{"compound": "Ca2Si", "space_group": "Fm-3m", "method": "DFT-PBE", "formation energy from the elements [eV/atom]": -0.45, "experimental value": "Ca2Si (Pnma): formation enthalpy = -168 kJ/mol (powder, 298 K, Knudsen effusion mass spectrometry and microbalance)"}
{"compound": "Ga3AlO6", "space_group": "Cm", "system": "-2% uniaxial strain along [010]", "method": "GFN1-xTB (tight binding)", "total energy per atom referenced to zero strain [meV atom⁻¹]": 2.553, "uniaxial stress σ (positive in tension) [GPa]": -3.765}
{"compound": "Mn4NbTa", "space_group": "F-43m", "method": "DFT (LDA)", "remark": "doubtful: it includes the strain energy of another functional's geometry", "formation energy from the elements [eV/atom]": -0.22}
{"compound": "C2GeSi", "space_group": "P-6m2", "method": "DFT-r2SCAN", "remark": "doubtful: it includes the strain energy of another functional's geometry", "formation energy from the elements [eV/atom]": 0.53}
{"compound": "CuPt-type GaInP2", "method": "DFT-PBE", "lowest ω_opt(Γ) (< 0 if imaginary) [cm⁻¹]": 64.19}
{"compound": "R-phase BiFeO3", "system": "(0001) plane strained biaxially by +3.6%, remaining dimensions unchanged", "method": "WC", "magnetic moment [Bohr magnetons per atom]": 0.00, "experimental value": "BiFeO3 (perovskite): saturation moment per atom = 0.01 μB (in a saturating field, 5 K, weak ferromagnetism of canted antiferromagnet, epitaxial film, SQUID magnetometry)"}
{"compound": "CuAu-ordered AgInSe2", "space_group": "P-4m2", "method": "SevenNet-l3i5 (machine-learned potential)", "formation energy from the elements [eV/atom]": -0.42, "experimental value": "AgInSe2 (I-42d): formation enthalpy = -241.8 kJ/mol"}
{"compound": "Mg2O5Zn3", "space_group": "R-3m", "system": "3 GPa", "method": "DFT-r2SCAN", "harmonic average of the effective mass of holes over crystal directions [m0]": 1.238}
{"compound": "S2ScTa", "space_group": "P-3m1", "method": "DFT-PBE", "a-axis lattice constant [Å]": 3.313, "unit-cell parameter c [Å]": 6.859, "calculated density [g/cc]": 7.388, "mean distance to the closest neighbouring atom [Å]": 2.557, "smallest first-neighbour distance of tantalum [Å]": 2.546, "distance from tantalum to the furthest atom in its first coordination sphere [Å]": 2.546}
{"compound": "Mn2P2S3Se3", "space_group": "R3", "system": "-0.5% equibiaxial strain in (0001)", "method": "r2SCAN+rVV10", "calculated minimum direct energy gap [eV]": 1.723}
{"compound": "H4InTh2", "space_group": "I4/mcm", "method": "vdW-DF-cx", "remark": "doubtful: it includes the strain energy of another functional's geometry", "formation energy from the elements [eV/atom]": -0.52}
{"compound": "α-quartz O2Si", "space_group": "P3221", "system": "-1.6% equibiaxial strain in (0001)", "method": "SCAN", "remark": "doubtful: it includes the strain energy of another functional's geometry", "total energy per atom referenced to zero strain [meV atom⁻¹]": 5.515}
{"compound": "HgS", "space_group": "P63mc", "method": "DFT-PBE", "formation energy from the elements [eV/atom]": -0.15, "experimental value": "HgS (P3121): formation enthalpy = -58.16 kJ/mol (298 K, red form)"}
{"compound": "KTlSnF6", "space_group": "P3m1", "method": "DFT-PBEsol", "cell volume per atom [Å³ per atom]": 16.1}
{"compound": "Hg2SSe", "space_group": "Pmc21", "method": "LAK", "remark": "doubtful: it includes the strain energy of another functional's geometry", "formation energy from the elements [eV/atom]": -0.03}
{"compound": "N2ScY", "space_group": "P2/m", "method": "DFT-PBE", "calculated density [g/cc]": 5.075, "mean distance to the closest neighbouring atom [Å]": 2.361}
{"compound": "CoNiPd2", "space_group": "Cmmm", "method": "DFT-PBE", "cell volume per atom [Å³ per atom]": 13.3}
{"compound": "GeO8Si3", "space_group": "C2", "system": "under uniaxial strain of -0.8% in the [100] direction", "method": "DFT-PBEsol", "harmonic average of the effective mass of holes over crystal directions [m0]": 2.419}
{"compound": "Cd7HgS6Se2", "space_group": "Cm", "method": "Stillinger-Weber (force field)", "B_0 [GPa]": 60}
{"compound": "ScGaN2", "space_group": "R-3m", "method": "DFT-PBE", "remark": "doubtful: it includes the strain energy of another functional's geometry", "formation energy from the elements [eV/atom]": -0.92}
{"compound": "La2MnO6Si", "space_group": "P-1", "method": "DFT-r2SCAN", "remark": "not the ground state", "magnetic moment [Bohr magnetons per atom]": 0.50}
{"compound": "Ge2BiSbS5", "space_group": "R3m", "method": "rev-vdW-DF2", "calculated density [g/cc]": 5.007, "mean distance to the closest neighbouring atom [Å]": 2.644, "a-axis lattice constant [Å]": 3.868, "unit-cell parameter c [Å]": 48.86, "average distance from the S site to its first coordination shell [Å]": 2.771}
{"compound": "Li2BC2", "space_group": "I4/mmm", "method": "optB88-vdW", "average DOS within approximately ±0.2 eV of the Fermi level [states/eV per atom]": 0.265}
{"compound": "Pd", "space_group": "Fm-3m", "method": "DFT-PBEsol", "B_0 [GPa]": 205, "experimental value": "bulk modulus = 193.06 GPa (cubic, 298 K)"}
{"compound": "CdMg2O6Zn3", "space_group": "Cm", "method": "revPBE", "formation energy from the elements [eV/atom]": -1.71}
{"compound": "Co3F12Rb2Zr", "space_group": "R-3m", "method": "DFT-r2SCAN", "maximum site-projected spin moment [μ_B]": 2.760}
{"compound": "Fe2SiSn", "space_group": "P-6m2", "method": "CHGNet 0.3.0 (machine-learned potential)", "cell volume per atom [Å³ per atom]": 15.1}
{"compound": "Al3Ga3N8Y2", "space_group": "Pm", "method": "DFT-PBEsol", "average distance from the Y site to its 4 nearest neighbors [Å]": 2.282}
{"compound": "Si", "space_group": "Pm-3m", "method": "WC", "average DOS within approximately ±0.2 eV of the Fermi level [states/eV per atom]": 0.424, "average Fermi velocity [10⁵ m/s]": 13.16}
{"compound": "Fe5Mn", "space_group": "P-3m1", "method": "DFT-PBEsol", "average DOS within approximately ±0.2 eV of the Fermi level [states/eV per atom]": 1.067, "DOS spin polarization near E_F [%]": 45.31, "maximum site-projected spin moment [μ_B]": 2.098}
{"compound": "B2 BrRb", "method": "HSE06@PBE", "calculated minimum direct energy gap [eV]": 5.335, "experimental value": "BrRb (rocksalt, Fm-3m): band gap = 7.4 eV"}
{"compound": "HfO6Sr2Zr", "space_group": "C2/m", "method": "MACE-MPA-0 (machine-learned potential)", "cell volume per atom [Å³ per atom]": 14.2}